First-principles data

bilayer manganite Sr2NdMn2O7; r²SCAN; shear modulus G 90 GPa; elastic modulus 228 GPa
(C4H4N2)(C2I2) (P-1); r2SCAN+rVV10; crystal density 2.81 g/cm³; decomposition energy (negative if stable) 530 meV atom⁻¹; E_coh 4.55 eV/atom
LiBaSb (P63/mmc); r²SCAN; shear modulus G 25 GPa; elastic modulus 60 GPa
α-Mn2O3 (Pbca); r2SCAN+U; average volume per atom 11 Å³/atom; vs measured: volume = 10.43 Å³/atom (diffraction)